DFT results

| compound | symmetry | case | functional | remark | volume [Å³/atom] | experimental value |
|---|---|---|---|---|---|---|
| ordered CuGe2Sb0.5As2.5 | Cm | - | GGA-PBEsol | - | 22.8 | - |
| CaGaAlSe2S2 | P21 | +1.6% biaxial strain in the (010) plane | SevenNet-0 (machine-learned potential) | - | 25.8 | - |
| 1T-SiTe2 | P-3m1 | biaxially strained by +1.2% in the (0001) plane | rVV10 | - | 29.0 | - |
| CaAgAl4Ge2 | R-3m | - | HSE | - | 20.5 | - |
| AuBr3 | P-1 | external pressure of 3 GPa | HSE06+D3 | - | 27.2 | AuBr3 (P21/c) at ambient pressure: volume 30.66 Å³/atom (diffraction) |
| ordered PbGe0.75Sn0.25 | R3m | - | GGA-PBEsol | - | 33.1 | - |
| Sn5GeSi4C2 | Cm | +2% biaxial strain in the (001) plane | r²SCAN | - | 22.5 | - |
| SrWO4 | P2/c | - | LDA | - | 13.3 | - |
| ordered Zn0.75Hg0.25Se | P-43m | - | PET-MAD-S 1.6+D3(BJ) (machine-learned potential) | - | 23.9 | - |
| GeSi8C | R3m | at 8 GPa | HSE | - | 17.1 | - |
| Be4IrGa | F-43m | - | MS0 | - | 9.5 | - |
| CaCu2SiS4 | I-42m | - | LDA | - | 18.7 | - |
| Au2Zn | I4/mmm | - | optB88-vdW | - | 16.8 | - |
| InGaPSb | Pmm2 | - | MS0 | - | 27.3 | - |
| Sr2PtH4 | I4/mmm | biaxially strained by +2% in the (001) plane | optB88-vdW | - | 15.2 | - |
| PdNiO2 | R-3m | - | WC | - | 10.5 | - |
| Hf3NbN4 | I4/mmm | - | HSE12s | - | 11.3 | - |
| Ti4C3N | Pm-3m | - | rev-vdW-DF2 | - | 9.9 | - |
| ordered Cs0.25Rb0.5Na0.25F | Imm2 | - | r²SCAN | - | 21.6 | - |
| Na2Li2CaP2 | R-3m | - | r²SCAN | - | 19.5 | - |
| ordered Mg0.5Zn0.5Se | P-4m2 | - | PBEsol+D3(BJ) | - | 23.5 | - |
| YSc5Se3S3 | Cm | - | r²SCAN+rVV10 | - | 19.5 | - |
| Na2MgSnSe4 | I-4 | external pressure of 0.5 GPa | AM05 | - | 29.0 | - |
| VIr3 | Pm-3m | - | LDA | - | 13.4 | volume 13.83 Å³/atom (diffraction) |
| MgZrRu4 | F-43m | - | optB88-vdW | - | 16.4 | - |
| L10 MnAl | - | - | r²SCAN+rVV10 | - | 13.3 | - |
| NiGe | P2_13 | - | revTPSS | - | 12.6 | NiGe (Pnma): volume 13.40 Å³/atom (diffraction) |
| NaZr2BiTe2 | R-3m | at 3 GPa | r²SCAN | - | 26.6 | - |
| ordered Ga0.4Al0.6Sb0.6As0.4 | Imm2 | - | GGA-PBEsol | - | 26.3 | - |
| CaB2Se4 | Cccm | - | SevenNet-0 (machine-learned potential) | - | 21.4 | - |
| Ca2AuIn | P4/mmm | - | HSE | doubtful: it relaxed to a cell whose proportions differ from the given one's by over 8% | 26.6 | - |
| YCu4Al | F-43m | - | r²SCAN | - | 14.7 | - |